Relaxed structures from a DFT study of interstitial Ag in Ga2O3 (R-3c)

They can include metastable forms and reference structures, such as a clean host or a free molecule. Learned potentials proposed many of the starting structures, and made any amorphous part.

A periodic cell (AgGa76O114, charge +5), relaxed in r2SCAN with forces of up to 0.15 eV/Å left:
191
Lattice="7.4783 10.0743 4.4812 12.4638 -1.4392 -4.4812 -4.9855 11.5135 -4.4812" pbc="T T T"
O 8.229 8.51 -7.853
O 5.703 10.216 -7.83
O 8.452 11.508 -7.843
Ga 7.5 10.064 -7.02
Ga 7.474 7.22 -6.443
Ga 5.084 11.459 -6.376
Ga 9.949 11.507 -6.425
O 9.203 4.412 -5.579
O 11.477 5.742 -5.609
O 6.478 5.8 -5.599
O 9.202 7.048 -5.598
O 4.219 7.071 -5.598
O 1.733 8.8 -5.6
O 6.708 8.784 -5.621
O 11.707 8.751 -5.606
O 3.957 10.101 -5.631
O 8.988 10.061 -5.607
O 6.762 11.389 -5.592
O 11.682 11.365 -5.61
O 1.711 11.55 -5.633
O 4.099 12.974 -5.631
O 9.218 13.085 -5.594
O 6.472 14.368 -5.598
O 11.485 14.395 -5.601
O 9.219 15.695 -5.589
Ga 12.475 4.317 -4.773
Ga 7.475 4.438 -4.795
Ga -0.009 8.616 -4.752
Ga 4.988 8.627 -4.778
Ga 9.96 8.623 -4.789
Ga 12.423 12.942 -4.817
Ga 7.499 12.952 -4.751
Ga 9.974 17.26 -4.773
Ga 2.494 12.951 -4.326
Ga 12.488 1.443 -4.182
Ga 4.974 5.768 -4.184
Ga 9.997 5.766 -4.202
Ga 12.42 10.037 -4.195
Ga -2.501 10.076 -4.188
Ga 7.48 10.065 -4.185
Ga 9.961 14.396 -4.179
Ga 12.467 18.684 -4.2
Ga 2.51 10.014 -4.14
Ga 5.03 14.435 -4.14
O 8.305 0.039 -3.396
O 10.691 1.272 -3.36
O 8.282 2.851 -3.395
O 6.022 4.299 -3.361
O 10.969 4.335 -3.368
O 13.23 5.623 -3.354
O 0.769 7.339 -3.358
O 5.75 7.319 -3.363
O 10.73 7.324 -3.371
O 3.491 8.606 -3.364
O 8.459 8.626 -3.375
O -1.504 8.651 -3.355
O 5.731 9.941 -3.389
O 10.716 9.934 -3.355
O 0.765 9.979 -3.383
O 8.218 11.639 -3.354
O 13.176 11.644 -3.423
O -1.735 11.652 -3.391
O 5.932 12.942 -3.383
O 10.937 12.941 -3.366
O -1.768 14.26 -3.365
O 8.219 14.262 -3.358
O 5.759 15.988 -3.364
O 10.725 15.953 -3.355
O 15.713 15.974 -3.352
O 13.447 17.269 -3.368
O 10.739 18.558 -3.368
O 13.206 3.006 -3.341
O 3.26 5.61 -3.341
O 8.248 5.585 -3.349
O 13.441 8.634 -3.335
O 3.227 11.577 -3.261
O 0.936 13.004 -3.265
O 3.317 14.273 -3.262
O 13.226 14.264 -3.335
O 8.47 17.284 -3.342
Ga 14.957 11.511 -2.949
Ga 10.091 2.903 -2.545
Ga 14.946 2.877 -2.523
Ga 4.908 2.966 -2.546
Ga -2.493 7.228 -2.546
Ga 2.501 7.181 -2.52
Ga 7.477 7.219 -2.545
Ga 12.453 7.173 -2.534
Ga -0.033 11.499 -2.517
Ga 5.015 11.493 -2.513
Ga 9.945 11.495 -2.549
Ga 7.489 15.841 -2.523
Ga 12.456 15.849 -2.533
Ga 2.498 15.864 -2.516
Ga 9.935 20.034 -2.547
Ga 7.479 1.437 -2.234
Ga 14.99 8.549 -1.998
Ga 9.956 8.614 -1.967
Ga 12.379 12.967 -2.002
Ga 17.509 13.021 -2
Ga 4.89 -0.057 -1.898
Ga 2.478 4.331 -1.936
Ga 12.492 4.323 -1.933
Ga 7.481 4.428 -1.894
Ga 0 8.619 -1.94
Ga 5 8.617 -1.944
Ga 7.493 12.957 -1.939
Ga 9.97 17.245 -1.936
Ga -0.009 17.276 -1.937
Ga 4.995 17.289 -1.944
Ga 2.492 12.95 -1.743
O 14.078 10.18 -1.325
O 16.555 11.415 -1.323
O 14.247 12.94 -1.323
O 4.278 1.597 -1.151
O 6.658 2.817 -1.151
O 1.527 2.885 -1.118
O 9.219 4.131 -1.148
O -0.755 4.18 -1.101
O 4.267 4.174 -1.119
O 1.743 5.886 -1.108
O 6.699 5.916 -1.112
O 11.711 5.87 -1.117
O 16.691 5.899 -1.126
O 4.002 7.194 -1.112
O 8.983 7.171 -1.143
O 13.975 7.197 -1.101
O 1.734 8.502 -1.12
O 6.735 8.507 -1.128
O 11.682 8.462 -1.12
O 16.675 8.535 -1.098
O 4.257 10.189 -1.128
O 9.24 10.197 -1.119
O 1.501 11.497 -1.081
O 6.51 11.516 -1.123
O 11.522 11.516 -1.101
O 4.248 12.821 -1.08
O 9.232 12.819 -1.128
O 1.73 14.537 -1.081
O 6.727 14.518 -1.12
O 11.715 14.521 -1.101
O 8.99 15.832 -1.109
O 4.004 15.86 -1.129
O 1.73 17.147 -1.123
O 6.727 17.135 -1.114
O 4.222 18.846 -1.126
O 6.484 20.112 -1.112
Ga 2.486 1.438 -0.298
Ga 4.977 5.774 -0.269
Ga 9.977 5.762 -0.296
Ga 2.52 10.042 -0.335
Ga 12.364 10.008 -0.316
Ga 17.564 10.02 -0.315
Ga 7.496 10.066 -0.308
Ga 5 14.432 -0.335
Ga 9.966 14.395 -0.292
Ga 2.492 18.726 -0.305
Ag 14.96 11.512 -0.176
Ga 4.926 2.894 0.339
Ga 2.497 7.181 0.303
Ga 7.485 7.199 0.293
Ga 12.461 7.176 0.297
Ga 5.039 11.494 0.286
Ga 9.952 11.524 0.278
Ga 7.49 15.839 0.302
Ga 2.486 15.885 0.286
O 5.769 4.421 1.098
O 3.483 5.739 1.125
O 8.469 5.748 1.09
O 5.754 7.051 1.128
O 10.73 7.074 1.119
O 3.268 8.754 1.117
O 8.243 8.765 1.106
O 13.21 8.817 1.118
O 5.98 10.067 1.127
O 10.983 10.102 1.131
O 3.27 11.341 1.06
O 8.237 11.383 1.111
O 13.334 11.498 1.084
O 5.746 13.077 1.145
O 10.708 13.083 1.112
O 3.5 14.428 1.06
O 8.459 14.399 1.126
O 5.742 15.721 1.115
Ga 5.016 8.621 1.937
Ga 9.952 8.621 1.94
Ga 7.504 12.951 1.948
Ga 7.502 10.067 2.512
O 9.239 9.947 3.338
O 6.493 8.657 3.364
O 6.777 11.639 3.362

A periodic cell (AgGa76O114, charge +4, atomic moments summing to 0.9 μB), relaxed in r2SCAN with forces of up to 0.14 eV/Å left:
191
Lattice="7.4783 10.0743 4.4812 12.4638 -1.4392 -4.4812 -4.9855 11.5135 -4.4812" pbc="T T T"
O 8.231 8.506 -7.851
O 5.728 10.196 -7.834
O 8.454 11.504 -7.844
Ga 7.496 10.064 -7.016
Ga 7.475 7.22 -6.444
Ga 5.043 11.43 -6.389
Ga 9.949 11.506 -6.425
O 9.21 4.412 -5.583
O 11.481 5.74 -5.607
O 6.471 5.809 -5.605
O 9.205 7.047 -5.6
O 4.216 7.064 -5.596
O 11.706 8.75 -5.606
O 1.733 8.791 -5.597
O 6.711 8.775 -5.61
O 3.97 10.062 -5.57
O 8.987 10.06 -5.604
O 6.74 11.38 -5.593
O 11.68 11.366 -5.61
O 1.714 11.544 -5.608
O 4.114 12.983 -5.598
O 9.21 13.08 -5.596
O 6.477 14.368 -5.6
O 11.475 14.389 -5.615
O 9.217 15.695 -5.591
Ga 12.478 4.312 -4.775
Ga 7.466 4.428 -4.825
Ga -0.007 8.616 -4.753
Ga 4.992 8.613 -4.762
Ga 9.962 8.621 -4.787
Ga 7.488 12.941 -4.756
Ga 12.424 12.948 -4.816
Ga 9.974 17.26 -4.773
Ga 2.488 12.952 -4.33
Ga 12.484 1.435 -4.187
Ga 4.974 5.759 -4.19
Ga 9.994 5.76 -4.203
Ga 12.428 10.036 -4.191
Ga -2.501 10.07 -4.187
Ga 7.476 10.06 -4.184
Ga 5.023 14.425 -4.151
Ga 9.955 14.391 -4.183
Ga 12.469 18.687 -4.201
Ga 2.52 10.011 -4.133
O 10.706 1.275 -3.361
O 8.292 2.861 -3.371
O 6.019 4.292 -3.373
O 10.973 4.332 -3.368
O 8.244 5.584 -3.363
O 13.234 5.619 -3.356
O 0.768 7.333 -3.356
O 5.748 7.309 -3.357
O 10.731 7.318 -3.369
O -1.503 8.645 -3.355
O 8.461 8.622 -3.372
O 5.738 9.932 -3.366
O 10.717 9.931 -3.355
O 0.768 9.972 -3.381
O -1.736 11.645 -3.388
O 8.218 11.635 -3.356
O 13.174 11.645 -3.429
O 5.936 12.939 -3.378
O 10.93 12.94 -3.367
O -1.771 14.256 -3.367
O 8.217 14.258 -3.359
O 13.194 14.287 -3.391
O 10.717 15.95 -3.36
O 5.756 15.981 -3.366
O 15.712 15.968 -3.35
O 13.447 17.27 -3.372
O 10.745 18.542 -3.363
O 8.404 -0.032 -3.256
O 13.208 3.002 -3.345
O 3.261 5.606 -3.34
O 3.488 8.597 -3.342
O 13.443 8.622 -3.349
O 0.932 13.003 -3.263
O 3.315 14.273 -3.261
O 8.466 17.281 -3.343
O 3.224 11.581 -3.249
Ga 14.945 11.526 -2.888
Ga 4.924 2.946 -2.547
Ga 10.094 2.896 -2.546
Ga 14.945 2.875 -2.525
Ga -2.491 7.219 -2.545
Ga 2.5 7.174 -2.515
Ga 7.479 7.208 -2.544
Ga 12.459 7.173 -2.536
Ga -0.032 11.496 -2.515
Ga 5.015 11.49 -2.506
Ga 9.948 11.493 -2.547
Ga 7.485 15.837 -2.525
Ga 12.452 15.849 -2.543
Ga 2.499 15.86 -2.516
Ga 9.957 20.024 -2.535
Ga 7.512 1.402 -2.246
Ga 9.961 8.611 -1.965
Ga 14.981 8.57 -1.993
Ga 12.38 12.978 -2.005
Ga 17.505 13.004 -1.998
Ga 4.905 -0.056 -1.903
Ga 2.485 4.321 -1.94
Ga 12.49 4.323 -1.935
Ga 7.491 4.406 -1.918
Ga 0.002 8.616 -1.938
Ga 4.997 8.615 -1.933
Ga 7.489 12.954 -1.94
Ga 9.969 17.24 -1.935
Ga -0.009 17.273 -1.939
Ga 4.994 17.284 -1.944
Ga 2.495 12.944 -1.738
O 14.212 13.031 -1.399
O 14.083 10.187 -1.315
O 16.56 11.422 -1.309
O 6.66 2.8 -1.165
O 4.272 1.589 -1.144
O 1.527 2.877 -1.121
O 9.225 4.137 -1.147
O -0.75 4.18 -1.108
O 4.272 4.166 -1.122
O 1.748 5.877 -1.108
O 6.708 5.899 -1.118
O 11.713 5.872 -1.118
O 16.692 5.895 -1.127
O 4.006 7.187 -1.105
O 8.987 7.169 -1.142
O 13.977 7.197 -1.102
O 1.736 8.495 -1.117
O 6.736 8.499 -1.122
O 11.69 8.467 -1.119
O 16.671 8.534 -1.091
O 4.253 10.187 -1.115
O 9.239 10.193 -1.119
O 1.497 11.492 -1.084
O 6.51 11.513 -1.119
O 11.519 11.518 -1.104
O 4.252 12.816 -1.081
O 9.228 12.816 -1.126
O 1.731 14.534 -1.089
O 6.727 14.52 -1.125
O 11.702 14.528 -1.11
O 8.987 15.829 -1.109
O 4.006 15.857 -1.126
O 1.734 17.147 -1.132
O 6.726 17.136 -1.114
O 4.223 18.843 -1.124
O 6.487 20.114 -1.113
Ga 2.486 1.43 -0.299
Ga 4.985 5.764 -0.272
Ga 9.979 5.757 -0.297
Ga 2.513 10.04 -0.323
Ga 12.384 10.016 -0.315
Ga 17.54 10.03 -0.294
Ga 7.494 10.065 -0.306
Ga 5.002 14.425 -0.328
Ga 9.964 14.392 -0.292
Ga 2.491 18.722 -0.305
Ag 14.959 11.531 -0.167
Ga 4.923 2.886 0.335
Ga 2.502 7.18 0.306
Ga 7.486 7.195 0.292
Ga 12.466 7.181 0.298
Ga 5.03 11.499 0.299
Ga 9.959 11.519 0.278
Ga 7.49 15.836 0.301
Ga 2.48 15.877 0.289
O 5.769 4.415 1.094
O 3.484 5.736 1.122
O 8.47 5.747 1.093
O 5.753 7.049 1.125
O 10.732 7.073 1.118
O 3.267 8.756 1.123
O 8.243 8.762 1.107
O 13.224 8.81 1.124
O 5.978 10.067 1.128
O 10.987 10.096 1.129
O 3.26 11.356 1.068
O 8.241 11.379 1.112
O 13.33 11.476 1.101
O 5.757 13.084 1.128
O 10.715 13.078 1.113
O 3.502 14.421 1.056
O 8.463 14.394 1.124
O 5.746 15.718 1.117
Ga 5.012 8.621 1.94
Ga 9.955 8.622 1.94
Ga 7.5 12.947 1.944
Ga 7.497 10.068 2.516
O 9.235 9.942 3.339
O 6.494 8.649 3.358
O 6.763 11.637 3.362

A periodic cell (AgGa32O48, charge +2, atomic moments summing to 0.9 μB), relaxed in r2SCAN with forces of up to 0.27 eV/Å left:
81
Lattice="-4.9855 -8.6352 0 -9.971 0 0 -4.9855 -2.8784 -8.9624" pbc="T T T"
Ga -17.486 -10.069 -8.864
Ga -14.979 -8.614 -8.687
Ga -10.04 -8.625 -8.67
Ga -12.487 -4.349 -8.653
Ga -7.509 -4.31 -8.696
O -9.169 -7.084 -7.957
O -14.254 -7.02 -7.959
O -11.449 -5.778 -7.951
O -14.286 -4.328 -8.036
O -14.061 -10.12 -7.95
O -11.786 -8.78 -7.938
O -6.534 -5.751 -7.887
O -9.235 -4.441 -7.875
O -6.758 -2.737 -7.883
O -9.059 -9.999 -7.76
O -16.659 -8.756 -7.757
O -11.779 -2.801 -7.749
Ga -12.511 -7.166 -7.252
Ga -7.499 -7.173 -7.018
Ga -9.993 -2.892 -7.021
Ga -5.033 -2.867 -7.031
Ga -12.497 -10.108 -6.502
Ga -15.031 -5.711 -6.523
Ga -9.96 -5.741 -6.505
Ga -17.48 -10.055 -6.253
O -13.24 -5.583 -6.035
O -13.428 -8.571 -5.886
O -10.829 -7.307 -5.883
O -15.736 -10.232 -5.582
O -10.806 -10.184 -5.593
O -8.247 -8.473 -5.578
O -15.932 -7.153 -5.6
O -8.256 -5.883 -5.635
O -10.738 -4.23 -5.601
O -5.785 -4.168 -5.648
O -8.495 -2.873 -5.633
O -13.52 -2.839 -5.592
Ga -12.507 -4.291 -4.863
Ga -15.012 -8.639 -4.805
Ga -10.002 -8.64 -4.788
Ga -7.509 -4.31 -4.826
Ag -12.534 -7.15 -4.686
Ga -7.522 -7.187 -4.21
Ga -9.989 -2.868 -4.209
Ga -5.013 -2.891 -4.214
O -6.519 -8.625 -3.394
O -9.272 -7.326 -3.369
O -6.792 -5.628 -3.387
O -4.01 -4.364 -3.4
O -8.993 -4.276 -3.39
O -6.719 -3.054 -3.381
O -11.739 -3.024 -3.41
O -9.221 -1.278 -3.371
O -4.253 -1.319 -3.391
O -14.228 -7.297 -3.299
O -11.693 -5.664 -3.314
O -11.49 -8.696 -3.24
Ga -9.911 -5.706 -2.583
Ga -5.093 -5.721 -2.576
Ga -7.493 -1.547 -2.564
Ga -2.518 -1.445 -2.589
Ga -12.46 -7.234 -2.343
Ga -12.481 -4.258 -1.975
Ga -7.5 -4.324 -1.971
Ga -15.048 -8.659 -1.944
Ga -9.951 -8.704 -1.938
O -8.238 -8.772 -1.164
O -13.236 -8.609 -1.159
O -13.336 -5.854 -1.183
O -8.512 -5.766 -1.164
O -10.754 -4.467 -1.163
O -5.74 -4.475 -1.165
O -8.255 -2.735 -1.161
O -3.285 -2.736 -1.173
O -11.011 -1.464 -1.187
O -10.886 -7.138 -1.139
O -5.759 -7.057 -1.139
O -6.011 -1.449 -1.11
Ga -10.013 -2.866 -0.361
Ga -7.518 -7.205 -0.342
Ga -4.992 -2.884 -0.343

A periodic cell (AgGa32O48, charge +4, atomic moments summing to 0.9 μB), relaxed in r2SCAN with forces of up to 0.10 eV/Å left:
81
Lattice="-4.9855 -8.6352 0 -9.971 0 0 -4.9855 -2.8784 -8.9624" pbc="T T T"
Ga -9.955 -8.628 -8.7
Ga -14.955 -8.513 -8.695
Ga -12.541 -4.383 -8.655
Ga -7.335 -4.36 -8.711
O -14.112 -10.09 -7.854
O -8.967 -10.072 -7.877
O -16.674 -8.806 -7.91
O -11.716 -8.781 -7.893
O -14.16 -7.023 -7.891
O -9.199 -7.034 -7.879
O -6.451 -5.793 -7.897
O -11.415 -5.735 -7.905
O -14.237 -4.451 -7.879
O -9.132 -4.307 -7.87
O -6.748 -2.719 -7.923
O -11.687 -2.859 -7.76
Ga -12.449 -7.188 -7.072
Ga -7.442 -7.194 -7.076
Ga -4.983 -2.885 -7.07
Ga -9.993 -2.881 -6.563
Ga -17.459 -10.054 -6.434
Ga -12.415 -10.078 -6.449
Ga -14.937 -5.752 -6.439
Ga -9.969 -5.798 -6.431
O -10.69 -10.24 -5.695
O -13.238 -8.534 -5.696
O -8.202 -8.462 -5.697
O -15.921 -7.199 -5.652
O -10.976 -7.215 -5.692
O -8.213 -5.833 -5.701
O -13.407 -2.902 -5.67
O -13.186 -5.894 -5.646
O -5.732 -4.177 -5.646
O -15.771 -10.194 -5.5
O -10.676 -4.273 -5.507
O -8.41 -2.818 -5.531
Ga -9.952 -8.646 -5.065
Ga -14.93 -8.604 -4.795
Ga -12.468 -4.333 -4.792
Ga -7.44 -4.321 -4.799
Ga -7.425 -7.177 -4.258
Ga -12.451 -7.184 -4.245
Ga -4.96 -2.904 -4.248
Ga -9.944 -2.859 -3.978
O -11.484 -8.69 -3.514
O -9.216 -7.233 -3.54
O -4.123 -1.312 -3.545
O -6.486 -8.605 -3.376
O -14.161 -7.33 -3.399
O -6.708 -5.615 -3.4
O -8.916 -4.288 -3.354
O -3.971 -4.311 -3.394
O -11.68 -5.671 -3.347
O -11.693 -3.046 -3.35
O -6.653 -2.973 -3.347
O -9.203 -1.267 -3.347
Ga -4.958 -5.756 -2.605
Ga -9.922 -5.705 -2.622
Ga -2.435 -1.451 -2.617
Ga -7.477 -1.43 -2.591
Ga -9.902 -8.623 -2.482
Ga -14.913 -8.62 -1.973
Ga -12.452 -4.314 -1.97
Ga -7.443 -4.322 -1.97
O -8.212 -8.649 -1.287
O -10.762 -7.204 -1.176
O -5.661 -7.057 -1.164
O -10.694 -4.474 -1.171
O -5.733 -4.488 -1.155
O -8.179 -2.73 -1.151
O -10.929 -1.435 -1.169
O -5.786 -1.421 -1.189
O -13.149 -8.791 -1.119
O -8.479 -5.776 -1.141
O -13.442 -5.717 -1.149
O -3.22 -2.701 -1.137
Ga -7.357 -7.131 -0.386
Ga -4.939 -2.997 -0.355
Ga -12.559 -7.152 -0.332
Ga -9.94 -2.879 -0.347
Ag -9.95 -8.634 -0.04

A periodic cell (AgGa32O48, charge +1), relaxed in r2SCAN with forces of up to 0.21 eV/Å left:
81
Lattice="-4.9855 -8.6352 0 -9.971 0 0 -4.9855 -2.8784 -8.9624" pbc="T T T"
Ga -9.978 -8.65 -8.68
Ga -12.472 -4.295 -8.687
Ga -7.453 -4.312 -8.688
Ga -14.954 -8.629 -8.489
O -11.71 -8.794 -7.866
O -9.158 -7.06 -7.95
O -11.498 -5.786 -7.941
O -6.472 -5.739 -7.856
O -9.231 -4.391 -7.947
O -11.732 -2.727 -7.863
O -13.967 -10.083 -7.804
O -9.001 -10.064 -7.827
O -16.706 -8.76 -7.802
O -14.19 -7.046 -7.795
O -14.181 -4.439 -7.826
O -6.724 -2.76 -7.83
Ga -12.449 -7.223 -7.034
Ga -7.45 -7.172 -7.023
Ga -10.003 -2.859 -7.027
Ga -4.987 -2.879 -7.021
Ga -9.944 -5.743 -6.803
Ga -17.466 -10.056 -6.42
Ga -12.475 -10.093 -6.419
Ga -14.93 -5.753 -6.41
O -10.943 -7.351 -5.78
O -8.146 -5.832 -5.725
O -10.825 -4.115 -5.731
O -15.723 -10.188 -5.602
O -10.753 -10.249 -5.602
O -13.236 -8.519 -5.598
O -8.245 -8.474 -5.581
O -15.924 -7.194 -5.596
O -13.176 -5.896 -5.577
O -5.708 -4.195 -5.598
O -8.482 -2.9 -5.586
O -13.466 -2.843 -5.599
Ga -9.98 -8.716 -4.8
Ga -14.965 -8.64 -4.779
Ga -12.522 -4.271 -4.779
Ga -7.43 -4.296 -4.789
Ag -10.063 -5.815 -4.484
Ga -12.545 -7.227 -4.171
Ga -7.428 -7.228 -4.17
Ga -4.993 -2.881 -4.184
Ga -9.964 -2.822 -4.18
O -6.481 -8.67 -3.366
O -11.456 -8.602 -3.39
O -14.251 -7.324 -3.361
O -6.751 -5.613 -3.377
O -4.027 -4.31 -3.361
O -11.696 -3.04 -3.377
O -6.719 -2.99 -3.363
O -9.197 -1.279 -3.364
O -4.227 -1.319 -3.367
O -9.093 -7.371 -3.205
O -11.845 -5.686 -3.2
O -8.986 -4.22 -3.247
Ga -2.48 -1.456 -2.55
Ga -5.008 -5.757 -2.542
Ga -7.471 -1.412 -2.549
Ga -9.947 -5.743 -2.162
Ga -14.96 -8.635 -1.942
Ga -9.936 -8.637 -1.938
Ga -12.488 -4.336 -1.923
Ga -7.48 -4.281 -1.941
O -5.748 -4.458 -1.159
O -3.235 -2.744 -1.164
O -5.974 -1.419 -1.166
O -8.207 -8.78 -1.105
O -13.215 -8.748 -1.139
O -5.755 -7.072 -1.136
O -13.475 -5.767 -1.096
O -8.233 -2.721 -1.105
O -10.939 -1.449 -1.133
O -10.701 -7.101 -1.024
O -8.425 -5.705 -1.01
O -10.768 -4.441 -1.018
Ga -4.988 -2.873 -0.476
Ga -12.481 -7.193 -0.283
Ga -7.464 -7.212 -0.28
Ga -9.958 -2.854 -0.273

A periodic cell (AgGa32O48, charge +5), relaxed in HSE06 with forces of up to 0.34 eV/Å left:
81
Lattice="-4.9855 -8.6352 0 -9.971 0 0 -4.9855 -2.8784 -8.9624" pbc="T T T"
Ga -17.48 -10.069 -8.811
Ga -14.989 -8.635 -8.701
Ga -9.999 -8.634 -8.7
Ga -12.495 -4.309 -8.7
Ga -7.508 -4.314 -8.661
O -11.744 -8.799 -7.959
O -14.263 -7.041 -7.959
O -11.479 -5.738 -7.959
O -14.025 -10.069 -7.888
O -9.243 -7.081 -7.884
O -6.535 -5.777 -7.889
O -14.216 -4.429 -7.885
O -9.261 -4.425 -7.887
O -6.729 -2.738 -7.89
O -9.061 -10.018 -7.756
O -16.657 -8.75 -7.756
O -11.764 -2.804 -7.754
Ga -12.496 -7.192 -7.471
Ga -7.525 -7.181 -7.024
Ga -9.982 -2.867 -7.024
Ga -5.018 -2.895 -7.024
Ga -12.459 -10.137 -6.514
Ga -15.063 -5.75 -6.512
Ga -9.961 -5.691 -6.513
Ga -17.478 -10.073 -6.226
O -13.354 -8.483 -5.824
O -10.939 -7.292 -5.818
O -13.183 -5.8 -5.822
O -15.737 -10.241 -5.573
O -10.789 -10.18 -5.595
O -8.233 -8.482 -5.572
O -15.932 -7.176 -5.593
O -8.274 -5.893 -5.636
O -10.762 -4.227 -5.593
O -5.762 -4.19 -5.637
O -13.511 -2.86 -5.572
O -8.491 -2.863 -5.636
Ga -15.064 -8.664 -4.8
Ga -9.933 -8.686 -4.799
Ga -7.509 -4.315 -4.847
Ga -12.483 -4.23 -4.799
Ag -12.493 -7.192 -4.678
Ga -7.517 -7.173 -4.199
Ga -9.979 -2.875 -4.199
Ga -5.028 -2.894 -4.199
O -14.081 -7.21 -3.451
O -11.686 -8.56 -3.449
O -6.5 -8.611 -3.372
O -9.287 -7.355 -3.375
O -11.713 -5.811 -3.447
O -6.783 -5.615 -3.399
O -8.998 -4.29 -3.4
O -3.984 -4.337 -3.378
O -11.732 -3.035 -3.371
O -6.74 -3.033 -3.397
O -9.252 -1.25 -3.377
O -4.291 -1.294 -3.37
Ga -9.896 -5.723 -2.602
Ga -5.092 -5.68 -2.6
Ga -7.534 -1.54 -2.599
Ga -2.523 -1.435 -2.572
Ga -12.494 -7.194 -2.24
Ga -7.507 -4.315 -1.995
Ga -15.067 -8.705 -1.911
Ga -9.899 -8.665 -1.911
Ga -12.516 -4.209 -1.911
O -13.269 -8.601 -1.165
O -10.891 -7.162 -1.163
O -5.709 -7.042 -1.212
O -13.323 -5.82 -1.166
O -8.51 -5.768 -1.164
O -10.769 -4.509 -1.214
O -5.749 -4.457 -1.164
O -8.267 -2.723 -1.164
O -6.046 -1.393 -1.21
O -8.209 -8.761 -1.146
O -3.31 -2.704 -1.144
O -11.006 -1.486 -1.144
Ga -7.477 -7.194 -0.371
Ga -10.017 -2.903 -0.37
Ga -5.031 -2.849 -0.369

A periodic cell (AgGa32O48, charge +4, net moment 1 μB), relaxed in HSE06 with forces of up to 0.28 eV/Å left:
81
Lattice="-4.9855 -8.6352 0 -9.971 0 0 -4.9855 -2.8784 -8.9624" pbc="T T T"
Ga -17.489 -10.067 -8.823
Ga -14.993 -8.634 -8.705
Ga -10.022 -8.633 -8.696
Ga -12.483 -4.319 -8.692
Ga -7.514 -4.312 -8.676
O -11.764 -8.788 -7.952
O -14.271 -7.038 -7.962
O -14.036 -10.075 -7.896
O -9.231 -7.086 -7.902
O -11.476 -5.754 -7.943
O -6.54 -5.769 -7.893
O -14.236 -4.396 -7.939
O -9.251 -4.432 -7.874
O -6.743 -2.734 -7.892
O -9.069 -10.005 -7.759
O -16.664 -8.748 -7.756
O -11.771 -2.798 -7.746
Ga -12.514 -7.183 -7.405
Ga -7.524 -7.176 -7.025
Ga -9.985 -2.873 -7.025
Ga -5.028 -2.88 -7.034
Ga -12.473 -10.118 -6.513
Ga -15.073 -5.731 -6.522
Ga -9.965 -5.705 -6.507
Ga -17.478 -10.058 -6.233
O -13.233 -5.684 -5.922
O -13.354 -8.48 -5.824
O -10.923 -7.282 -5.813
O -15.735 -10.233 -5.575
O -10.799 -10.174 -5.592
O -8.244 -8.476 -5.572
O -15.936 -7.17 -5.598
O -8.27 -5.889 -5.635
O -10.757 -4.222 -5.596
O -5.774 -4.173 -5.646
O -8.493 -2.856 -5.632
O -13.521 -2.844 -5.588
Ga -15.045 -8.654 -4.803
Ga -9.958 -8.672 -4.781
Ga -7.512 -4.31 -4.842
Ga -12.494 -4.23 -4.831
Ag -12.496 -7.175 -4.683
Ga -7.519 -7.18 -4.202
Ga -9.982 -2.868 -4.199
Ga -5.02 -2.892 -4.206
O -6.495 -8.614 -3.378
O -9.278 -7.344 -3.376
O -14.101 -7.234 -3.426
O -11.708 -5.79 -3.427
O -6.78 -5.623 -3.4
O -3.986 -4.352 -3.395
O -8.996 -4.287 -3.403
O -6.727 -3.051 -3.393
O -11.733 -3.034 -3.384
O -9.229 -1.254 -3.375
O -4.265 -1.312 -3.377
O -11.568 -8.644 -3.294
Ga -9.899 -5.72 -2.602
Ga -5.085 -5.702 -2.598
Ga -7.502 -1.552 -2.586
Ga -2.52 -1.437 -2.571
Ga -12.465 -7.23 -2.264
Ga -7.499 -4.323 -1.989
Ga -15.054 -8.696 -1.923
Ga -9.94 -8.693 -1.931
Ga -12.507 -4.227 -1.94
O -8.233 -8.766 -1.153
O -13.262 -8.601 -1.15
O -5.725 -7.053 -1.196
O -13.323 -5.84 -1.189
O -8.511 -5.769 -1.169
O -10.766 -4.498 -1.211
O -5.74 -4.471 -1.166
O -8.262 -2.732 -1.168
O -11.006 -1.479 -1.158
O -10.884 -7.15 -1.138
O -3.302 -2.723 -1.15
O -6.027 -1.432 -1.148
Ga -7.495 -7.202 -0.366
Ga -10.015 -2.894 -0.37
Ga -5.016 -2.869 -0.348
